Computed values

DD-RSH-CAM+SOC gives RbTlSn2Cl6 (R3) (on the lattice of RbTlPb2Cl6) a theoretical electronic band gap of 3.4 eV. In the lab, O6V2Zn (C2/m) shows a smallest direct gap of 2.6 eV (powder, diffuse reflectance). B3LYP predicts that O6V2Zn (C2, No. 5) (remark: doubtful: a label or description may not fit the structure that was computed) has a theoretical minimum direct band gap of 4.471 eV. SevenNet-l3i5 (machine-learned potential) predicts that ordered Cd0.25Zn0.75Te (R3m, No. 160) (+4.5% uniaxial strain along [11-20]) has a mean atomic volume of 32 Å3/atom. r²SCAN predicts that zincblende CSn has a theoretical electronic band gap of 1.0 eV.